Simulation summary

rutile TiO2 [No. 136], -1.5% uniaxial strain parallel to [001] / PET-MAD-S 1.6 (machine-learned potential) / cell volume per atom: 10.3 Å³ per atom; vs experiment: unstrained TiO2 (P42/mnm): volume = 10.41 Å³/atom (diffraction)
rhombohedral MoSn3S8 [No. 166] / PBEsol / cell volume per atom: 22.7 Å³ per atom
rhombohedral BaHfO2F2 [No. 160], under an applied pressure of 3 GPa / PBE / cell volume per atom: 14.5 Å³ per atom
hexagonal YMg3Si2 [No. 191] / PBEsol / cell volume per atom: 20.2 Å³ per atom
hexagonal KSrCO3F [No. 187] / PET-MAD-S 1.6+D3(BJ) (machine-learned potential) / cell volume per atom: 15.8 Å³ per atom; vs experiment: volume = 16.07 Å³/atom (293 K, diffraction)
trigonal Ga2AlP2As [No. 156], -3.6% (0001) biaxial strain / PBE / cell volume per atom: 20.6 Å³ per atom
spinel CdCr2S4 / PET-OMat-S (machine-learned potential) / cell volume per atom: 19.6 Å³ per atom; vs experiment: volume = 19.05 Å³/atom (diffraction)
trigonal Ir3Co7 [No. 156] / PBEsol (remark: doubtful: the run may have ended in a false, metastable or unconverged electronic or spin state) / cell volume per atom: 11.7 Å³ per atom
Cu2IrAg [C2/m] / PBEsol / cell volume per atom: 13.6 Å³ per atom
BaIn [Pm-3m] / PET-OMat-S (machine-learned potential) / cell volume per atom: 39.2 Å³ per atom
hexagonal PBr3 [No. 173], -0.5% (0001) biaxial strain / r2SCAN+D3(BJ) / cell volume per atom: 33.2 Å³ per atom
trigonal GeSi2C3 [No. 156] / r2SCAN+rVV10 / cell volume per atom: 11.6 Å³ per atom